At the r²SCAN+D3(BJ) level, sanmartinite (zinc tungstate) (-1.2% uniaxial strain parallel to [001]) shows a mean electronic relative permittivity of 4.879 and a long-wavelength refractive index (mean over directions) of 2.209. As measured, unstrained ZnWO4 (P2/c) has a refractive index of 2.2.
According to r²SCAN+D3(BJ)-ATM+SOC, delafossite LaCuO2 in R-3m (+1.2% biaxial strain in the (0001) plane) has a volume of 18.2 Å³/atom. When unstrained LaCuO2 (R-3m) is measured, the volume is 18.10 Å³/atom (diffraction).
At the HLE17 level, Rb2CaPbO4 in P2/m shows a mean electron mass of 0.49 m_e.
According to RPA@r²SCAN, MgNi4Sb in C2/m has an energy of formation of -0.12 eV/atom.
At the r2SCAN meta-GGA level, TiV2C2 in R-3m (remark: without LO-TO splitting) shows a top optical phonon of 671 cm-1.
At the DFT (PBEsol) level, AgAlY in P-62m (remark: without LO-TO splitting) shows a top optical phonon of 260 cm-1.
At the HISS level, Br5PRb2 in I4mm shows a lowest optical phonon at the zone centre (negative if imaginary) of 28.37 cm⁻¹.
According to CAM-B3LYP, AuBa2CuO4 in C2/m has a volume of 17.6 Å³/atom.
According to PET-OMat-S (machine-learned potential), Cu2GeHgSSeTe2 in Cm has a volume of 25.8 Å³/atom.
According to DFT-LDA, Mo2N3Ti2 in I4/mmm has a volume of 10.3 Å³/atom.
At the r2SCAN meta-GGA level, GaH4Rb in F-43m ((111)-plane biaxial strain: +1%) shows a lattice constant a of 7.581 Å, a density of 2.428 g/cm³, a mean distance to the nearest neighbour of 1.841 Å, a shortest distance from Rb to its first shell of neighbours of 3.140 Å, a longest distance from Rb to its first shell of neighbours of 3.166 Å and a strain normal to the (111) plane of -0.764 %.
According to HSE06 hybrid DFT, antifluorite potassium telluride (+1.5% uniaxial strain parallel to [001]) has a volume of 46.2 Å³/atom. Measurements on unstrained K2Te (Fm-3m) find a volume of 46.50 Å³/atom (diffraction).
At the HSE06 hybrid DFT level, Pd3Ti4V in P4/mmm shows a density of states within about 0.2 eV of the Fermi level of 0.758 states/eV per atom.
According to HSE06 hybrid DFT, Cd4SSeTe2 in Amm2 has a computed band gap of 1.31 eV.
At the HSE06 hybrid DFT level, AuCl2INaRb3 in Pm shows a computed band gap of 3.52 eV.
At the DFT (PBEsol) level, Ir4Sb4Se3Te in R3 shows an elastic Debye temperature of 336.6 K.